Calculated properties

Task: estimate the r2SCAN+rVV10 result for GaInAs2 (space group #122).
Answer: theoretical least direct gap 0.51 eV
When Ga0.5In0.5As (alloy, F-43m) is measured, the band gap is 0.72 eV (polycrystal, 300 K, direct, n = 5e16 to 2.5e18 cm-3, photoconductivity).

Q: What does r2SCAN give for CuLa2O4 (space group #64)?
A: The magnetic moment is 0.0 μB/atom.

Task: estimate the r2SCAN result for a (001) slab of Pd2LaGe2 (space group #139) (outermost layer Ge, subsurface 2 Pd).
Answer: work function 4.6 eV

Q: What does r2SCAN+rVV10 give for a dilute Se solute in 1T-TiTe2 (space group P-3m1) (remark: it replaces Te)?
A: The heat of solution at saturation is 0.07 eV and the change of volume is -2.6 Å³ per solute atom.

Q: What does r2SCAN give for a statistically disordered mixed crystal of FexCd1−xPt (x = 0.75) (space group #123)?
A: The mean sizes of spin moments in atomic spheres (Fe) is 3.32 μB and the mean sizes of spin moments in atomic spheres (Pt) is 0.34 μB.

Q: What does HSE06 give for a (01-1) slab of KC6O3NH2Cl2 (space group #2) (outermost layer half a layer of Cl, subsurface H, from the bulk band edges)?
A: The electron affinity is 3.3 eV.

Q: What does r2SCAN give for Nb4O5 (space group P42/nmc)?
A: The volume is 12 Å³/atom.
In the lab, Nb4O5 (P42/nmc) shows a volume of 11.83 Å³/atom (diffraction).

Task: estimate the r2SCAN result for a (101) slab of Ru2SrAs2 (space group #139) (outermost layer As, subsurface Ru).
Answer: outer atoms move out from slab middle (As) 0.01 Å

Q: What does r2SCAN+rVV10 with HSE06 band edges give for F on the O site (F_{O}) in MoCdTeO6 (space group #113) (site 4e at 0.18 0.68 0.43) (remark: further charges may be stable)?
A: The zero phonon line (hole capture at charge 0) is 2.96 eV, the relaxation energy (hole capture at charge 0) is 1.03 eV, the mean phonon energy (hole capture at charge 0) is 64 meV, the lower bound on the Huang Rhys factor (hole capture at charge 0) is 16.0, the classical barrier to nonradiative capture (hole capture at charge 0) is 0.91 eV and the emission peak if radiative (hole capture at charge 0) is 1.93 eV.

Q: What does HSE06 give for the (101) surface of Ca11Si4O18S (space group I4/mmm) (ending in Ca over 2 O, from the bulk band edges)?
A: The ionization potential is 5.9 eV.

Q: What does r2SCAN+rVV10 with HSE06 band edges give for interstitial S in Bi3GaS6 (space group Cmc21) (in the growth that favours it most) (remark: further charges may be stable)?
A: The formation energy with Fermi level at valence band top (charge +4) is -2.80 eV, the formation energy with Fermi level at valence band top (charge +3) is -1.94 eV, the formation energy with Fermi level at valence band top (charge +2) is -1.27 eV, the formation energy with Fermi level at valence band top (charge +1) is 0.34 eV, the formation energy with Fermi level at valence band top (charge 0) is 0.92 eV and the formation energy with Fermi level at valence band top (charge -1) is 3.20 eV.

Q: What does RPA+ on HSE06's orbitals give for diffusion of interstitial Au in zinc-blende AlAs (1+ charge state)?
A: The migration barrier (in all three dimensions) is 0.22 eV.

Task: estimate the r2SCAN with HSE06 band edges result for a vacant Sm site (Va_{Sm}) in rhombohedral SmOF (in the growth that favours it most).
Answer: formation energy with Fermi level in mid gap 1.98 eV

Q: What does HSE06 give for La on the Zr site next to Ta on the Zr site (La_{Zr}–Ta_{Zr}) in monoclinic ZrO2 (space group #14) (remark: the host may rearrange around La_Zr–Ta_Zr(+2); shallow levels aren't counted)?
A: The highest stable charge is 2 e.

Task: estimate the r2SCAN result for a dilute In impurity in ZrScN2 (space group #123) (remark: it replaces Sc; with a chemical potential of -3.49 eV for the replaced atom).
Answer: heat of solution from its element 2.01 eV

Q: What does r2SCAN give for the (01-12) surface of Nb2Zn3Al (space group R-3m) (ending in 2 Zn over Nb and, on the other side, ending in Nb over ZnAl)?
A: The mean surface energy is 2.34 J/m² and the mean tensile surface stress averaged over directions is 2.1 N/m.